With r2SCAN, we obtain for InAlN2 in Cm, monoclinic a magnetic moment of 0.0 μB per atom.
Calculations on Fe6ZnInH2 in Fm-3m, cubic with r2SCAN yield a magnetic moment of 1.5 μB per atom.
With r2SCAN, we obtain for CrS in P4/nmm, tetragonal a volume of 48 Å³ per atom. Experimentally, CrS (P63/mmc) has a volume of 14.81 Å³/atom (diffraction).
With r2SCAN+rVV10, we obtain for CaMn2N2 in I4/mmm, tetragonal a magnetic moment of 0.0 μB per atom.
Calculations on CaPt4Be4 in I4/mmm, tetragonal with r2SCAN yield a magnetic moment of 0.0 μB per atom.
Calculations on LiCa2AuP2 in P-6m2, hexagonal with r2SCAN+rVV10 yield a density of 4.82 g/cm³, an energy above competing phases of 26 meV/atom and a cohesive energy of 3.91 eV/atom.
Calculations on YScCuZn in P4/nmm, tetragonal with r2SCAN yield a volume of 20 Å³ per atom.
With r2SCANh, we obtain for Be2MnO3 in Cmc21, orthorhombic a band gap by r2SCANh of 4.11 eV and an excess of the least direct gap over the band gap by r2SCANh of 0.82 eV.
Calculations on CaYRh2 in P4/mmm, tetragonal with r2SCAN yield a density of 7.00 g/cm³, an energy above competing phases of 18 meV/atom, a cohesive energy of 4.89 eV/atom and a states at Fermi level of 0.34 per eV per atom.
Calculations on CaYAlO4 in Aem2 with r2SCAN yield a density of 4.65 g/cm³, an energy above competing phases of 14 meV/atom and a cohesive energy of 6.53 eV/atom.
With r2SCAN+rVV10, we obtain for NiTaTe in P21/m, monoclinic a formation energy of -0.3 eV per atom.
With HSEsol, we obtain for Li5InTe4 in I-4 a computed band gap of 2.7 eV.